DFT results

Calculations on Fe₂CoAu [Pmmm] with MACE-MPA-0 (machine-learned potential) (remark: doubtful: it relaxed to a cell whose proportions differ from the given one's by over 8%) yield an enthalpy of formation of 0.11 eV atom⁻¹.
Calculations on a neutral Sn antisite on the Ge site (site 2 of 5) in SnGe₅ [P3m1] (supercell size: 24 atoms) with r2SCAN yield an average outward breathing displacement of the defect's nearest neighbours of 0.112 Å and a maximum host-atom displacement Δr_max of 0.133 Å.
Calculations on zinc-blende GaAs [F-43m] with PW91 (remark: doubtful: the k-mesh, or the interpolation on it, may be too coarse) yield a B0 of 61 GPa. In the lab, GaAs (F-43m) shows a bulk modulus of 75 GPa (cubic).
Calculations on Heusler Co₂FeSi(110) (6.0 Å thin film) with PBE yield a N(E) within ~0.2 eV of EF of 0.769 states/eV per atom, a spin polarization P close to the Fermi level of -24.51 % and a largest atomic spin magnetic moment of 2.910 μB.
Calculations on VSn₂(010) [Fddd] (7.1 Å thin film) with PBE yield a nearest-neighbor distance averaged over all atoms of 2.690 Å, a film thickness (nucleus to nucleus) of 6.098 Å and a shortest interatomic distance d_min of 2.563 Å.
With PBE, we obtain for Li₂MgMn₃O₈ [R3̄m] a largest atomic spin magnetic moment of 2.874 μB. In the lab, Li2MgMn3O8 (cation-ordered cubic spinel, P4332) shows an ordered moment of 3 μB (powder, for Mn, 1.8 K, SQUID magnetisation isotherm up to 7 T).
With PBE, we obtain for fluorite-type nickel disilicide(111) (12.6 Å thin film) an E_vac − EF of 4.59 eV. Experimentally, NiSi2 (Fm-3m) has a work function of 5.03 eV.
Calculations on rock-salt BaO [Fm-3m] with PBE yield a longitudinal sound velocity vl (polycrystalline) of 4.445 km/s, an isotropic aggregate VS of 2.448 km/s and a Debye temperature ΘD from the average sound velocity of 291.5 K. In experiments on BaO (Fm-3m), the longitudinal speed of sound is 4.489 km/s (rock salt, 280 K, adiabatic, Hill average of single-crystal constants, ultrasonic pulse), the transverse speed of sound is 2.473 km/s (rock salt, 280 K, adiabatic, Hill average of single-crystal constants, ultrasonic pulse) and the Debye temperature is 291.6 K (rock salt, 298 K, from elastic constants, Hill average of single-crystal constants).